DFT results

rhombohedral chromium sesquiselenide, (0001) plane strained biaxially by +1.2% | WC | total magnetic moment per atom: 1.20 μB/atom
orthorhombic SnGeO4 [Cmmm], under uniaxial strain of -1.2% in the [010] direction | DFT-r2SCAN | frequency of the lowest Γ-point optical mode (negative values denote imaginary frequencies): 129.5 cm^-1
tetragonal Ag2CdSiSe4 [I-4] | PET-MAD-S 1.6 (machine-learned potential) (remark: without LO-TO splitting) | top zone-centre optical mode: 380 cm^-1
FeCo2PtNi4 [P4mm] | EAM (force field) | bulk modulus K: 182 GPa
trigonal MgZn3O4 [P3m1], (0001) plane strained biaxially by +0.5% | mBJ | calculated bandgap energy: 2.97 eV [experiment: MgZn3O4 (alloy, P63mc): band gap = 3.83 eV (film, optical absorption)]
monoclinic HfSnS3O [Cm], under uniaxial strain of +2.4% in the [010] direction | HSE06@PBE | calculated bandgap energy: 1.41 eV
rhombohedral NaInF4 [R-3m] | SevenNet-0 (machine-learned potential) | bulk modulus K: 58 GPa
W2MoS6, sheet, ε_biax = -1% in plane | DFT-PBEsol | CBM depth below vacuum: 3.87 eV
orthorhombic sodium metagermanate [Cmc2_1], external pressure of 5 GPa | DFT-r2SCAN | effective mass of electrons: 0.44 m0
rhombohedral BaNi2P2O8 [R-3] | PBE+U | largest on-site spin moment: 1.800 μB [experiment: ordered moment = 2 μB (for Ni, 4.2 K, neutron diffraction)]
cubic cadmium difluoride | DFT (LDA) | Hill shear modulus: 36.13 GPa | Young's modulus (Voigt–Reuss–Hill average): 99.21 GPa | elastic modulus C11: 211.1 GPa | elastic modulus C12: 89.84 GPa | elastic modulus C44: 25.20 GPa [experiment: shear modulus = 33 GPa, C11 = 184 GPa (cubic), C12 = 66.7 GPa, C44 = 21.8 GPa]
trigonal Cu2InAlO4 [P-3m1], under uniaxial strain of +3.6% in the [1-100] direction | RPBE | calculated bandgap energy: 0.64 eV
trigonal SnSTe [P3m1], external pressure of 4 GPa | vdW-DF-cx | density of states within about 0.4 eV of the Fermi energy: 0.405 states/eV per atom
tetragonal LuInAl2As4 [P4/mmm] | DFT-r2SCAN | V/N: 21.0 Å³ per atom
orthorhombic Fe4CoNi [Amm2] | MACE-MPA-0 (machine-learned potential) | Hill shear modulus: 79.14 GPa | Young's modulus (Voigt–Reuss–Hill average): 209.1 GPa
rhombohedral ScBi2FeO6 [R3], (0001) plane strained biaxially by +2% | HSEsol (remark: not the ground state) | total magnetic moment per atom: 0.50 μB/atom